Pb4SSeTe2 (space group P3m1) by LDA → volume 36 Å^3/atom
calcium selenogallate (space group P-42m) by GGA-PBEsol → volume 28 Å^3/atom; vs lab value: CaGa2Se4 (Fddd): volume 25.00 Å³/atom (diffraction)
Hg5Se4Te (space group R3m) by vdW-DF-cx → volume 31 Å^3/atom
Bi3CsMg4 (space group P4/mmm) by GGA-PBEsol → volume 33 Å^3/atom
AuPtRuV (space group Pmmm), +1.5% biaxial strain in the (100) plane by MACE-MPA-0 (machine-learned potential) → volume 15 Å^3/atom
Heusler AlMnRh2 by GGA-PBEsol → volume 13 Å^3/atom
Ga2IrRu (space group P4/mmm) by GAM → volume 14 Å^3/atom
Ba4Bi3PZn2 (space group Cm) by GGA-PBEsol → volume 34 Å^3/atom
GeNbTa (space group Fmmm) by HSE06 → volume 17 Å^3/atom
kesterite Cu2CdGeS4 (space group I-4) by SOGGA → volume 19 Å^3/atom; vs lab value: Cu2CdGeS4 (Pmn21): volume 19.85 Å³/atom (diffraction)
Ir3Mg (space group Imm2) by vdW-DF-cx → volume 14 Å^3/atom
Br2H4O2Zn (space group C2/m) by r²SCAN → volume 14 Å^3/atom; vs lab value: Br2H4O2Zn (Immm): volume 15.95 Å³/atom (diffraction)
Ag2GaSnSr (space group Imm2) by rev-vdW-DF2 → volume 23 Å^3/atom
AcO6ScTe (space group P312), -2% uniaxial strain along [0001] by HSE06 → volume 15 Å^3/atom
Cl2HgTl2 (space group I4/mmm) by GGA-PBEsol → volume 34 Å^3/atom
magnesium zirconium trioxide (space group R-3c) by TM → volume 12 Å^3/atom
HgMg3S4 (space group P-43m), -2.25% uniaxial strain along [001] by PET-OMAD-S (machine-learned potential) → volume 23 Å^3/atom
Pb6S2Se3Te (space group Amm2) by GGA-PBEsol → volume 28 Å^3/atom
Ge2HfNi2Pd (space group P4mm), +2% biaxial strain in the (001) plane by GGA-PBEsol → volume 15 Å^3/atom
Ge3S2Se2Te2 (space group P3m1) by rVV10 → volume 24 Å^3/atom
AsS3Zn (space group C2/m), +1.5% biaxial strain in the (001) plane by rVV10 → volume 22 Å^3/atom
BaIn2Pt2 (space group I4/mmm), at 3 GPa by SG4 → volume 23 Å^3/atom
Au2CuPd6Zn3 (space group Cmmm), at 20 GPa by HSEsol → volume 13 Å^3/atom
BaLa2Se4 (space group Fd-3m) by PET-MAD-S 1.6 (machine-learned potential) → volume 38 Å^3/atom